Simulation summary

formula & space group & case & functional & remark & highest phonon wavenumber at q = 0 (without LO–TO splitting) [1/cm] & experiment \\
\hline
Zn$_4$OTe$_3$ & P$\bar{4}$3m, cubic & +3% biaxial strain in the (001) plane, other dimensions held & PET-OMAD-S (machine-learned potential) & without LO-TO splitting & 303 & - \\
orthorhombic PtSi & - & - & DFT-PBEsol & without LO-TO splitting & 409 & - \\
α-quartz SiO$_2$ & - & +0.5% uniaxial strain along [0001] & DFT-PBEsol & without LO-TO splitting & 1136 & unstrained SiO2 (P3221): highest zone-centre phonon 1157 cm⁻¹ (1.5 K, infrared reflectivity fit) \\
Pt$_4$Ti$_3$ & I4/mmm, tetragonal & on the lattice of Ti3Cu4 & DFT-PBEsol & without LO-TO splitting & 343 & - \\
Ag$_3$Au$_2$ & R$\bar{3}$m, rhombohedral & - & DFT-PBEsol & without LO-TO splitting & 167 & - \\
HfTaInAl & P4mm & - & PET-OMat-S (machine-learned potential) & without LO-TO splitting & 322 & - \\
Zn3SSeTe & Cm & - & DFT-r2SCAN & without LO-TO splitting & 300 & - \\
Sc$_3$Y$_2$N$_5$ & R3m, rhombohedral & - & DFT-PBEsol & without LO-TO splitting & 681 & - \\